Calculated properties

Task: estimate the r2SCAN result for Gd$_5$Sc$_3$O$_{12}$ (space group R$\bar{3}$) (remark: the magnetic order is undecided).
Answer: site magnetic moment (max.) 6.84 Bohr magnetons, volume magnetization μ$_{0M}$ 0.00 T and energy of the lowest non-ferromagnetic order relative to the ferromagnetic state -3 meV per magnetic atom

Experiment gives MnB2 (P6/mmm) an ordered moment of 2.6 μB (powder, for Mn, neutron diffraction) and a saturation moment per atom of 0.19 μB (per Mn atom, corrected for Mn3B4 impurity).
Task: estimate the r2SCAN result for ReB2-type MnB$_2$ (space group P6$_3$/mmc).
Answer: site magnetic moment (max.) 0.62 Bohr magnetons, volume magnetization μ$_{0M}$ 0.00 T and absolute spin polarisation at the Fermi level 0.00 %

Task: estimate the r2SCAN+U result for Ba$_{15}$Cu$_8$PdW$_8$O$_{48}$ (space group Pmm2).
Answer: site magnetic moment (max.) 0.73 Bohr magnetons, volume magnetization μ$_{0M}$ 0.00 T and energy of the lowest non-ferromagnetic order relative to the ferromagnetic state -20 meV per magnetic atom

Q: What does r2SCAN give for Ir$_5$Al$_4$Si (space group R$\bar{3}$m) (remark: the magnetic order is undecided)?
A: The site magnetic moment (max.) is 0.29 Bohr magnetons, the volume magnetization μ$_{0M}$ is 0.10 T, the absolute spin polarisation at the Fermi level is 65 % and the energy of the lowest non-ferromagnetic order relative to the ferromagnetic state is 4 meV per magnetic atom.

Q: What does r2SCAN give for Mn$_{16}$Ni$_{47}$B (space group I4/mmm)?
A: The site magnetic moment (max.) is 3.54 Bohr magnetons, the volume magnetization μ$_{0M}$ is 1.44 T, the absolute spin polarisation at the Fermi level is 30 % and the energy of the lowest non-ferromagnetic order relative to the ferromagnetic state is 59 meV per magnetic atom.

Task: estimate the r2SCAN result for Rb3MnRh2Sn5O16 (space group P-1).
Answer: site magnetic moment (max.) 3.30 Bohr magnetons, volume magnetization μ$_{0M}$ 0.00 T and energy of the lowest non-ferromagnetic order relative to the ferromagnetic state -3 meV per magnetic atom

Task: estimate the r2SCAN result for VO$_2$ (space group I4/m).
Answer: site magnetic moment (max.) 0.79 Bohr magnetons, volume magnetization μ$_{0M}$ 0.32 T and energy of the lowest non-ferromagnetic order relative to the ferromagnetic state 11 meV per magnetic atom

Q: What does r2SCAN give for Mg$_2$Ni$_3$Pt (space group R$\bar{3}$m) (remark: the magnetic order is undecided)?
A: The site magnetic moment (max.) is 0.34 Bohr magnetons, the volume magnetization μ$_{0M}$ is 0.14 T, the absolute spin polarisation at the Fermi level is 19 % and the energy of the lowest non-ferromagnetic order relative to the ferromagnetic state is 2 meV per magnetic atom.

Task: estimate the r2SCAN+U result for CaLaCe$_2$Al$_3$SiO$_{12}$ (space group C2/c) (remark: the magnetic order is undecided).
Answer: site magnetic moment (max.) 0.95 Bohr magnetons, volume magnetization μ$_{0M}$ 0.11 T and energy of the lowest non-ferromagnetic order relative to the ferromagnetic state 0.0 meV per magnetic atom

Task: estimate the r2SCAN result for Al$_7$Ta$_{16}$NbO$_{48}$ (space group Fmm2) (remark: the magnetic order is undecided).
Answer: site magnetic moment (max.) 0.19 Bohr magnetons, volume magnetization μ$_{0M}$ 0.00 T and energy of the lowest non-ferromagnetic order relative to the ferromagnetic state -7.4 meV per magnetic atom

Task: estimate the r2SCAN result for BaLaRuGeO (space group P4/nmm) (remark: the magnetic order is undecided).
Answer: site magnetic moment (max.) 0.09 Bohr magnetons, volume magnetization μ$_{0M}$ 0.05 T, absolute spin polarisation at the Fermi level 17 % and energy of the lowest non-ferromagnetic order relative to the ferromagnetic state 3 meV per magnetic atom

Task: estimate the r2SCAN result for Sr$_4$MnRh$_4$Cu (space group P2/m).
Answer: site magnetic moment (max.) 3.71 Bohr magnetons, volume magnetization μ$_{0M}$ 0.00 T, absolute spin polarisation at the Fermi level 0.00 % and energy of the lowest non-ferromagnetic order relative to the ferromagnetic state -69 meV per magnetic atom

Q: What does PBE0 give for Li$_{47}$TcO$_{23}$N (space group Pm) (remark: the magnetic order is undecided)?
A: The site magnetic moment (max.) is 1.58 Bohr magnetons and the volume magnetization μ$_{0M}$ is 0.06 T.

Task: estimate the r2SCAN result for Mn3Pd (space group Pmmm).
Answer: site magnetic moment (max.) 3.96 Bohr magnetons, volume magnetization μ$_{0M}$ 0.00 T, absolute spin polarisation at the Fermi level 0.00 % and energy of the lowest non-ferromagnetic order relative to the ferromagnetic state -231 meV per magnetic atom

Task: estimate the HSE06+D3 result for CoSiN$_2$ (space group I$\bar{4}$2d).
Answer: site magnetic moment (max.) 2.40 Bohr magnetons, volume magnetization μ$_{0M}$ 0.00 T and energy of the lowest non-ferromagnetic order relative to the ferromagnetic state -133 meV per magnetic atom

Q: What does r2SCAN+U give for Zn2Fe3(SeO4)6 (space group P-1) (remark: the magnetic order is undecided)?
A: The site magnetic moment (max.) is 4.03 Bohr magnetons, the volume magnetization μ$_{0M}$ is 0.29 T and the energy of the lowest non-ferromagnetic order relative to the ferromagnetic state is 0.0 meV per magnetic atom.

Task: estimate the HSE06 result for LiGdGeSiN4 (space group I-4) (remark: the magnetic order is undecided).
Answer: site magnetic moment (max.) 6.90 Bohr magnetons, volume magnetization μ$_{0M}$ 0.00 T and energy of the lowest non-ferromagnetic order relative to the ferromagnetic state 0.0 meV per magnetic atom

Task: estimate the r2SCAN+U result for Ag$_3$Ru$_2$Sb(SO$_4$)$_6$ (space group P1) (remark: the magnetic order is undecided).
Answer: site magnetic moment (max.) 0.66 Bohr magnetons, volume magnetization μ$_{0M}$ 0.00 T and energy of the lowest non-ferromagnetic order relative to the ferromagnetic state 0.0 meV per magnetic atom

Q: What does r2SCAN give for W$_2$FeGe$_6$ (space group Immm)?
A: The site magnetic moment (max.) is 2.20 Bohr magnetons, the volume magnetization μ$_{0M}$ is 0.00 T, the absolute spin polarisation at the Fermi level is 0.00 % and the energy of the lowest non-ferromagnetic order relative to the ferromagnetic state is -17 meV per magnetic atom.

Q: What does r2SCAN give for AgBi$_2$O$_4$ (space group P4/ncc)?
A: The site magnetic moment (max.) is 0.39 Bohr magnetons, the volume magnetization μ$_{0M}$ is 0.00 T and the energy of the lowest non-ferromagnetic order relative to the ferromagnetic state is -25 meV per magnetic atom.

Q: What does r2SCAN+U give for Mg$_3$GaV$_4$P$_{16}$O$_{48}$ (space group P2) (remark: the magnetic order is undecided)?
A: The site magnetic moment (max.) is 2.26 Bohr magnetons, the volume magnetization μ$_{0M}$ is 0.01 T and the energy of the lowest non-ferromagnetic order relative to the ferromagnetic state is -3.7 meV per magnetic atom.

Task: estimate the r2SCAN result for Ca$_6$Ir (space group R$\bar{3}$) (remark: the magnetic order is undecided).
Answer: site magnetic moment (max.) 0.09 Bohr magnetons, volume magnetization μ$_{0M}$ 0.01 T and absolute spin polarisation at the Fermi level 5 %

Task: estimate the r2SCAN+U result for AgMnTeO$_6$ (space group C2) (remark: the magnetic order is undecided).
Answer: site magnetic moment (max.) 2.57 Bohr magnetons, volume magnetization μ$_{0M}$ 0.00 T and energy of the lowest non-ferromagnetic order relative to the ferromagnetic state -37 meV per magnetic atom

Task: estimate the PBEsol result for Y$_2$Ni$_2$S (space group R$\bar{3}$m) (remark: the magnetic order is undecided).
Answer: site magnetic moment (max.) 0.26 Bohr magnetons, volume magnetization μ$_{0M}$ 0.00 T, absolute spin polarisation at the Fermi level 0.00 % and energy of the lowest non-ferromagnetic order relative to the ferromagnetic state 0.0 meV per magnetic atom

Task: estimate the r2SCAN result for Y$_3$O$_2$ (space group P$\bar{3}$m1).
Answer: site magnetic moment (max.) 0.66 Bohr magnetons, volume magnetization μ$_{0M}$ 0.00 T, absolute spin polarisation at the Fermi level 0.00 % and energy of the lowest non-ferromagnetic order relative to the ferromagnetic state -7 meV per magnetic atom

Q: What does r2SCAN+rVV10 give for Ac$_5$Ge$_3$ (space group P6$_3$/mcm) (remark: the magnetic order is undecided)?
A: The site magnetic moment (max.) is 0.07 Bohr magnetons, the volume magnetization μ$_{0M}$ is 0.03 T, the absolute spin polarisation at the Fermi level is 37 % and the energy of the lowest non-ferromagnetic order relative to the ferromagnetic state is 2 meV per magnetic atom.

Task: estimate the r2SCAN result for BaHf$_2$TiN$_4$ (space group R$\bar{3}$m).
Answer: site magnetic moment (max.) 0.23 Bohr magnetons, volume magnetization μ$_{0M}$ 0.04 T and absolute spin polarisation at the Fermi level 6 %

Q: What does HSE06 give for Zn$_{15}$Co$_{16}$SiO$_{48}$ (space group P1)?
A: The site magnetic moment (max.) is 0.87 Bohr magnetons, the volume magnetization μ$_{0M}$ is 0.00 T and the energy of the lowest non-ferromagnetic order relative to the ferromagnetic state is -5 meV per magnetic atom.

Q: What does r2SCAN give for LaNi$_4$Rh (space group Cmmm)?
A: The site magnetic moment (max.) is 0.62 Bohr magnetons, the volume magnetization μ$_{0M}$ is 0.29 T, the absolute spin polarisation at the Fermi level is 52 % and the energy of the lowest non-ferromagnetic order relative to the ferromagnetic state is 7 meV per magnetic atom.

Task: estimate the r2SCAN result for Ba$_6$MnNb$_4$O$_{18}$ (space group R$\bar{3}$m).
Answer: site magnetic moment (max.) 2.56 Bohr magnetons, volume magnetization μ$_{0M}$ 0.00 T and energy of the lowest non-ferromagnetic order relative to the ferromagnetic state -7 meV per magnetic atom

Q: What does r2SCAN give for ScCoRhGa (space group F$\bar{4}$3m)?
A: The site magnetic moment (max.) is 1.01 Bohr magnetons, the volume magnetization μ$_{0M}$ is 0.00 T, the absolute spin polarisation at the Fermi level is 0.00 % and the energy of the lowest non-ferromagnetic order relative to the ferromagnetic state is -36 meV per magnetic atom.

Task: estimate the r2SCAN result for HfTi$_5$Bi$_2$ (space group P4/mmm).
Answer: site magnetic moment (max.) 1.06 Bohr magnetons, volume magnetization μ$_{0M}$ 0.00 T, absolute spin polarisation at the Fermi level 0.00 % and energy of the lowest non-ferromagnetic order relative to the ferromagnetic state -39 meV per magnetic atom